Calculated properties

r2SCAN meta-GGA gives trigonal Pb2SnSSe2 [#164] a lattice constant a of 4.283 Å, a cell parameter along the c axis of 10.50 Å, a mass per unit volume of 7.198 g cm⁻³, a nearest-neighbor distance averaged over all atoms of 3.005 Å, a smallest first-neighbour distance of tin of 3.013 Å and a first-shell Sn bond distance (max.) of 3.013 Å.

LMBJ gives 2H-WTe2 [P63/mmc] (-1.6% uniaxial strain along [0001]) a calculated minimum direct band gap of 0.997 eV.

HSE06 hybrid DFT gives trigonal MgCa2F6 [#162] (+3% [0001] uniaxial strain, lateral dimensions fixed) a calculated band gap of 8.98 eV.

LDA (VWN) gives tetragonal CaAgYZn [#99] a calculated band gap of 0.00 eV.

PET-OMAD-S (machine-learned potential) predicts that orthorhombic Mg3Hf2TiIr3Ga3 [#44] (under biaxial strain of +2.4% in the (001) plane) has a cell volume per atom of 15.9 Å^3/atom.

DFT (PBEsol) gives orthorhombic Ca2CuO3 [#71] a Debye characteristic temperature from elastic data of 571.1 K. When it is measured, the Debye temperature is 521 K (single crystal, calorimetric, heat capacity).

MACE-MPA-0 (machine-learned potential) predicts that ThCr2Si2-type SrCo2Si2 [#139] has a lowest ω_opt(Γ) (< 0 if imaginary) of 143.5 1/cm.

HSE06+D3(BJ) predicts that MgBr2 [R-3m] has a calculated band gap of 5.63 eV. Measurements on MgBr2 (P-3m1) find a band gap of 8.2 eV.

HSE06 hybrid DFT predicts that Pb2HfTiSe6 [P-1] (remark: doubtful: the cell and its end members may not have kept one structure) has an energy relative to the composition-weighted average of PbHfSe3 and PbTiSe3 in their P-1 forms of 3.112 meV atom⁻¹.

DFT (PBEsol) gives tetragonal NbRuMo2 [#123] (remark: without LO-TO splitting) a maximum zone-center phonon frequency (no LO-TO splitting) of 261 1/cm.

HSE06 hybrid DFT gives tetragonal Ta2MoPd [#123] a Debye characteristic temperature from elastic data of 305.9 K.

r2SCAN meta-GGA predicts that trigonal TaZrC [#156] (at the lattice parameters of HfZrC) (remark: without LO-TO splitting) has a maximum zone-center phonon frequency (no LO-TO splitting) of 533 1/cm.